Simulation summary

Ta4Si3Ge in C2/m was studied in DFT (PBEsol), where its B0 equals 178 GPa.

TiNH in No. 216 (strained +1.5% in shear between [001] and [110]) was studied in DFT-LDA, where its lowest q = 0 optical phonon frequency ν_opt (minus sign if imaginary) equals 148.7 cm^-1.

ordered Mg₀.₅Zn₀.₅O in No. 160 was studied in r2SCAN meta-GGA, where its mean atomic volume equals 11.8 Å^3/atom.

Within LDA (VWN), hexagonal Mn₃Ge in No. 194 (biaxially strained by +2.4% in the (0001) plane, cell otherwise fixed) is found to have a magnetic moment of 2.26 μ_B/atom. In experiments on unstrained Mn3Ge (D0_22, I4/mmm), the saturation moment per atom is 0.23 μB (298 K, composition Mn3.4Ge).

Within DFT (PBEsol), MgTe in F-43m (+0.8% biaxial strain in the (001) plane) is found to have a strain energy per atom of 0.417 meV atom⁻¹ and an average in-plane stress (tensile positive) of 0.258 GPa.

Within HSE06+D3, HOF in No. 19 (under 3 GPa) is found to have a calculated direct band gap of 6.439 eV.

In₅N₄P in No. 160 was studied in PET-OMat-S (machine-learned potential), where its B0 equals 99 GPa.

Ti₃MoIn₂ in No. 123 was studied in r²SCAN-L, where its mean atomic volume equals 18.1 Å^3/atom.

SrCu2O2 in I41/amd (+1% uniaxial strain along [001]) was studied in r²SCAN+D4 (remark: without LO-TO splitting), where its highest optical phonon frequency at Γ equals 606 cm^-1.

KGaSi in No. 194 was studied in r2SCAN meta-GGA, where its calculated Eg equals 0.39 eV.

Ba2SiS4 in P21/m was studied in MS1, where its mean atomic volume equals 28.1 Å^3/atom.

Within r2SCAN meta-GGA, rubidium hydrosulfide (RbHS) in No. 11 (at the lattice parameters of CsHS) (remark: without LO-TO splitting) is found to have a highest optical phonon frequency at Γ of 2654 cm^-1.

Within HSEsol+SOC, Pt₇In in No. 225 (remark: doubtful) is found to have a D(E) averaged from about 0.2 eV below to about 0.2 eV above EF of 0.693 states/eV per atom.

ordered Sr₀.₇₅Ca₀.₂₅Br₂ in No. 139 (uniaxial [001] strain of +3%) was studied in PET-MAD-S 1.6 (machine-learned potential), where its mean atomic volume equals 33.5 Å^3/atom.

AlGa₃GeSb₂Te in No. 8 was studied in DFT (PBEsol) (remark: doubtful: the gap is so narrow that the bands may be inverted), where its average electron effective mass equals 0.12 m_0.

Within r2SCAN meta-GGA, Li₃MgLa₂Pd₄ in No. 21 is found to have a mean Li–neighbor distance (8 nearest neighbors) of 2.752 angstrom.

indium nitride (InN) was studied in PBE0, where its calculated Eg equals 1.37 eV. Measurements on it find a band gap of 0.7 eV (300 K, direct).

Within HSE06 hybrid DFT, Cu2HgSnS4 in I-42m (+1% uniaxial strain along [110]) is found to have a calculated direct band gap of 0.700 eV. As measured, unstrained Cu2HgSnS4 (I-42m) has a band gap of 0.83 eV (powder, UV/Vis/NIR diffuse reflectance).

NbRu3 in P63/mmc was studied in SevenNet-0 (machine-learned potential), where its mean atomic volume equals 15.0 Å^3/atom.

BaSrZnCd₃Al₂Si₂ in No. 1 was studied in mBEEF (remark: doubtful: it includes the strain energy of another functional's geometry), where its energy of mixing ΔE_mix (reference states: Sr₂ZnCd₃Al₂Si₂ and Ba₂ZnCd₃Al₂Si₂, both in space group C2) equals 4.092 meV atom⁻¹.

Ge₃S₄Te₂ in No. 164 was studied in DFT-LDA, where its mean atomic volume equals 20.8 Å^3/atom.

Within optB88-vdW, ordered CaBr₀.₅Cl₃.₅ in No. 1 (remark: doubtful) is found to have an average electron effective mass of 1.14 m_0.

Ag₂RbPS₄ in No. 121 was studied in SOGGA, where its average electron effective mass equals 0.23 m_0.

Ba₂CuAu in No. 194 (uniaxial [1-100] strain of +1.5%) was studied in DFT (PBEsol), where its D(E) averaged from about 0.2 eV below to about 0.2 eV above EF equals 0.664 states/eV per atom, its strain energy per atom equals 0.945 meV atom⁻¹ and its σ (uniaxial, tension positive) equals 0.545 GPa.